First-principles data

Task: estimate the r2SCAN+rVV10 result for MgNb2Ta (P4/nmm, no. 129).
Answer: V/N 18.8 Å³/atom

Q: What does r2SCAN give for Ga8Pd3Sm3 (Immm, no. 71)?
A: The V/N is 18.5 Å³/atom.

Task: estimate the r2SCAN result for paracelsian (Al2BaO8Si2).
Answer: V/N 14.4 Å³/atom
When it is measured, the volume is 14.35 Å³/atom (diffraction).

Q: What does r2SCAN give for Ni2SbZr (Pmma, no. 51)?
A: The V/N is 16.4 Å³/atom.

Q: What does r2SCAN give for F2In2Mg6O18Sb2Zn5 (I-4, no. 82)?
A: The V/N is 11.4 Å³/atom.

Q: What does rev-vdW-DF2 give for PdSeTa7 (P4/nmm, no. 129)?
A: The V/N is 17.9 Å³/atom.

Task: estimate the r2SCAN result for Al2DyLaO6 (R32, no. 155).
Answer: V/N 10.5 Å³/atom

Q: What does r2SCAN give for BaMn3O6 (C2/m, no. 12)?
A: The V/N is 11.5 Å³/atom.

Task: estimate the r2SCAN+U+rVV10 result for CFeNaO6Se (R3, no. 146).
Answer: V/N 11.4 Å³/atom

Task: estimate the optB86b-vdW result for AgSb16F47 (P1) (no spin).
Answer: V/N 16.4 Å³/atom

Q: What does r2SCAN give for N3Ti2ZnZr2 (P63/mmc, no. 194) (no spin)?
A: The V/N is 12.7 Å³/atom.

Q: What does r2SCAN give for B8Hf5In2 (R-3m, no. 166)?
A: The V/N is 12.5 Å³/atom.